First-principles data

GGA-PBEsol gives In3AlGa2P3As3 in Cm a cell parameter a of 7.044 Å, a lattice parameter b of 12.22 Å and a c of 7.096 Å.

WC gives hexagonal Lu₅Sc₃Te in P6̄2m, no. 189 a DOS within ~0.4 eV of E_F of 1.101 states/eV per atom.

HSE06 hybrid DFT predicts that monoclinic Sr₄Ca₄Sn₃Ge in Pm, no. 6 has a calculated band-gap energy of 0.6 eV.

GGA-PBE gives the (101̄0) surface plane of Ru (thickness t = 7.1 Å) a mean nearest-neighbour distance of 2.622 Å, a slab thickness between the outermost nuclei of 5.233 Å and a shortest nearest-neighbor distance of 2.621 Å.

DFT-LDA predicts that a 2D slab of monoclinic HfSnSe₄ in C2/m, no. 12 (2L) has a CBM depth below vacuum of 5.5 eV.

GGA-PBE gives the (1 1 0) surface plane of cubic BN in F4̄3m, no. 216 (thickness t = 3.8 Å) a CBM depth below vacuum of 5.7 eV. Measurements on BN (cubic, F-43m) find an electron affinity of -0.3 eV.

PBEsol+D3 predicts that the (1 1 0) surface plane of CaC₂-I (thickness t = 16.2 Å) has a VBM depth below vacuum of 4.9 eV.

r2SCAN meta-GGA gives tetragonal Hf₂Au in I4/mmm, no. 139 an atomic volume of 20 Å3/atom. Experiment gives it a volume of 20.19 Å³/atom (diffraction).

PBE+D3(BJ) gives a 2D slab of tetragonal Fe₂AsCl in P4mm, no. 99 (1L) (remark: doubtful) a work function of 5.2 eV.

r2SCAN+D3(BJ)-ATM gives a 2D slab of monoclinic TaSnS₄ in P2/m, no. 10 (2L) a cleavage energy of 0.3 J m⁻².

GGA-PBE gives the (112̄0) surface plane of trigonal WMoC in P3m1, no. 156 (thickness t = 7.6 Å) (remark: doubtful: it includes the strain energy of another functional's geometry) a surface energy per unit area of 3.2 J m⁻².

PBE+D3(BJ) gives a W-for-Mo substitution (next to 6 Se) in trigonal Mo₂Se₃Te in P3m1, no. 156 (substituted fraction x = 1/8) a cell parameter a of 3.332 Å, a c of 12.97 Å, a ⟨d_NN⟩ (dopant site, 6-fold coordination) of 2.541 Å and a ΔV_atom/V_atom of 0.126 %.

HSE06@PBE predicts that a 2D slab of rhombohedral Hg₃B₂O₆ in R3̄c, no. 167 (1L) has a CBM depth below vacuum of 2.7 eV.

GGA-PBEsol gives the (112̄0) surface plane of trigonal MgGeN₂ in P3m1, no. 156 (thickness t = 4.8 Å) a surface energy per unit area of 1.4 J m⁻².

r2SCAN meta-GGA predicts that the (0 0 1) surface plane of rock-salt PbSe in Fm3̄m, no. 225 (thickness t = 6.2 Å) has a VBM depth below vacuum of 4.6 eV.

r2SCAN meta-GGA gives the (0 1 0) surface plane of monoclinic In₂AlPAs₂ in Cm, no. 8 (thickness t = 6.3 Å) a VBM depth below vacuum of 5.4 eV.

GGA-PBEsol predicts that the (112̄0) surface plane of hcp Y in P6₃/mmc, no. 194 (thickness t = 3.6 Å) has a surface energy per unit area of 1.2 J m⁻².

HSEsol predicts that the (0 1 0) surface plane of monoclinic HfTiO₄ in P2₁/m, no. 11 (thickness t = 5.5 Å) (remark: doubtful: the cell's symmetry or starting geometry may have kept it from a lower structure) has a calculated band-gap energy of 5.2 eV. In experiments on HfTiO4 (orthorhombic, Pbcn), the optical gap is 3.42 eV (film, annealed, indirect allowed transition, XPS Hf:Ti 0.38:0.62, optical absorption).

PBE+D3(BJ) gives a neutral vacant Se site (site 2 of 2) in γ-InSe (biaxially strained by -0.5% in the (0001) plane, cell of 28 atoms) a calculated width of the largest electronic gap close to E_F of 0.639 eV and a calculated energy of the lowest unoccupied state relative to the highest occupied state of 0.639 eV. When undoped InSe (rhombohedral, R3m) is measured, the band gap is 1.32 eV (indirect).

GGA-PBEsol predicts that cubic Al₃InSb₄ in P4̄3m, no. 215 has a D_calc of 4.640 g/cm^3, a mean nearest-neighbour distance of 2.694 Å, a cell parameter a of 6.252 Å, an average distance from Al to its 4 nearest neighbors of 2.680 Å and an average distance from In to its 4 nearest neighbors of 2.793 Å.

GGA-PBE gives the (0 0 1) surface plane of monoclinic CoSb₂ in P2₁/c, no. 14 (thickness t = 5.8 Å) a surface energy per unit area of 0.7 J m⁻².

WC gives the (112̄0) surface plane of trigonal InGaSb₂ in P3m1, no. 156 (thickness t = 4.5 Å) a calculated band-gap energy of 1.3 eV. When bulk Ga0.5In0.5Sb (alloy, F-43m) is measured, the band gap is 0.34 eV.

r2SCAN meta-GGA gives a neutral vacant C site in hexagonal Ge₃C in P6̄m2, no. 187 (supercell size: 32 atoms, chemical potential limit: Ge-rich) an energy of formation of 2.4 eV.

GGA-PBE gives NbWAl10 in P312 (remark: doubtful) a DOS within ~0.4 eV of E_F of 0.292 states/eV per atom.

PBEsol+D3 predicts that SnO in Pmn21 (remark: doubtful: it relaxed to a cell whose proportions differ from the given one's by over 8%) has an atomic volume of 17 Å3/atom. Measurements on SnO (P4/nmm) find a volume of 17.46 Å³/atom (diffraction).

GGA-PBE predicts that the (11-20) surface of NaLaOSe in R3m (8.0 Å film) has a VBM depth below vacuum of 4.6 eV.

HSE06@PBE predicts that a 2D slab of SnSSe has a calculated width of the largest electronic gap close to E_F of 1.510 eV and a calculated energy of the lowest unoccupied state relative to the highest occupied state of 1.510 eV.

GGA-PBEsol gives Mg substituting for Tl in LiCa2Tl in Fm-3m (1 in 8) a cell parameter a of 7.646 Å, a ⟨d_NN⟩ (dopant site, 8-fold coordination) of 3.398 Å and a ΔV_atom/V_atom of 1.384 %.

GGA-PBE gives a (111) thin film of Zr₃Al (ca. 8 Å thick, outermost aluminum exchanged for cadmium) a mean nearest-neighbour distance of 3.015 Å, a thickness excluding van der Waals radii of 5.320 Å and a d_NN between a substituted site and the rest of the film of 3.107 Å.

AM05 gives a neutral Cd vacancy (next to 1 Se and 3 Te) in Cd2SeTe in R3m (28-atom cell) (remark: doubtful: the moment doesn't fit the electron count, so bands are partly filled on this k-mesh) a total spin moment per cell of 0.571 Bohr magnetons and a highest spin magnetic moment among all atomic sites of 0.075 Bohr magnetons.

PBE+D3(BJ) predicts that BiSb3Se2TeS3 in Cm has a mixing energy relative to BiSb₃Se₂Te₄ and BiSb₃Se₂S₄ in the Cm structure of 37.48 meV per atom.

LAK predicts that the (010) surface of Pb4SnSe5 in R-3m (6.4 Å film) (remark: doubtful: it includes the strain energy of another functional's geometry) has a surface energy per unit area of 0.5 J m⁻².